Compound & Space group & Functional & Mean atomic volume [Å³ per atom] & experiment \\
\hline
orthorhombic NiRhCu14 & Amm2 & r²SCAN & 11.6 & - \\
tetragonal Rh3PtZn4 & P4/mmm & r²SCAN & 13.5 & - \\
trigonal Li6U2ZrN6 & P-31m & r²SCAN & 11.2 & - \\
monoclinic Fr8I3Br4 & C2/m & r2SCAN+rVV10 & 58.5 & - \\
triclinic C14H14N2O3 & P-1 & r2SCAN+rVV10 & 8.6 & - \\
monoclinic BaYCo4O7 & Cc & r2SCAN+U & 13.6 & BaYCo4O7 (P63mc): volume 13.54 Å³/atom (diffraction) \\
C8H9BrF3NO & P1 & r2SCAN+rVV10 & 10.0 & volume 10.84 Å³/atom (200 K, diffraction) \\
monoclinic Cu2VTe3 & P21/m & r2SCAN+rVV10 & 23.7 & - \\